DFT results

Q: What does GGA-PBEsol give for Pt7Si4 (space group Imm2)?
A: The distance from Pt to its farthest first-shell neighbor is 2.953 Å.

Task: estimate the GGA-PBEsol result for NiCuSrAs2 (space group I-4m2).
Answer: cell parameter a 4.134 Å, lattice parameter c 10.33 Å, calculated density 6.771 g/cm^3, ⟨dNN⟩ 2.566 Å, shortest Ni–X distance (X in the first shell) 2.402 Å and distance from Ni to its farthest first-shell neighbor 2.402 Å

Experimentally, MgS (Fm-3m) has a volume of 17.61 Å³/atom (diffraction).
Task: estimate the PET-MAD-S 1.6 (machine-learned potential) result for rock-salt magnesium sulfide.
Answer: V/N 17.6 Å3/atom

Task: estimate the GGA-PBEsol result for calcium orthogermanate (space group P-3m1).
Answer: formation energy -2.47 eV/atom

Task: estimate the MACE-MPA-0 (machine-learned potential) result for ordered Hf0.75Zr0.25O2 (space group Amm2) (-1% strain applied along the [001] axis).
Answer: V/N 11.3 Å3/atom

Q: What does CHGNet 0.3.0 (machine-learned potential) give for IrNi3Ge2Si2 (space group I4mm) (-1% strain applied along the [110] axis)?
A: The strain energy is -0.037 meV per atom and the uniaxial tensile stress (negative in compression) is 0.129 GPa.

Task: estimate the HSE03 result for a sheet of Mn2AsPS6.
Answer: calculated band gap 1.04 eV

Q: What does GGA-PBEsol give for VTiO4 (space group I-4m2) (+2% biaxial strain in (110), no Poisson relaxation)?
A: The electronic density of states near the Fermi level (within about 0.2 eV) is 0.550 states/eV per atom, the spin polarization near EF is 92.95 %, the max. atomic spin moment ms is 0.774 μB, the strain energy is 9.992 meV per atom and the half-trace of the in-plane stress tensor (compression negative) is 7.184 GPa.

Q: What does GGA-PBE give for Pb5S4Se (space group R-3m)?
A: The V/N is 27.7 Å3/atom.

Task: estimate the GGA-PBEsol result for WNi2Al (space group Fm-3m) (at 16 GPa) (remark: without LO-TO splitting).
Answer: highest phonon wavenumber at q = 0 (without LO–TO splitting) 347 1/cm

Q: What does SevenNet-0 (machine-learned potential) give for ordered Mg0.25Zn0.75Se (space group Pm-3m)?
A: The min. optical phonon freq. at Γ (imag. as negative) is 25.78 1/cm.

Q: What does GGA-PBEsol give for ZrSrSi2 (space group Amm2) (remark: without LO-TO splitting)?
A: The highest phonon wavenumber at q = 0 (without LO–TO splitting) is 385 1/cm.

Q: What does GGA-PBE give for NiCoSi2 (space group P21)?
A: The shortest Ni–X distance (X in the first shell) is 2.358 Å and the distance from Ni to its farthest first-shell neighbor is 2.762 Å.

Q: What does GGA-PBE give for 2H-silicon carbide (space group P63mc) (remark: doubtful: it includes the strain energy of another functional's geometry)?
A: The ΔE (vs. R3m phase) is 3.90 meV per atom.

Task: estimate the PBE+D3(BJ) result for Mo3WS4Se4 (space group P3m1) (remark: doubtful: the gap is so narrow that the bands may be inverted).
Answer: average electron effective mass 0.64 m_0

Task: estimate the PET-OMat-S (machine-learned potential) result for InTlPAs (space group Pmm2).
Answer: min. optical phonon freq. at Γ (imag. as negative) 42.18 1/cm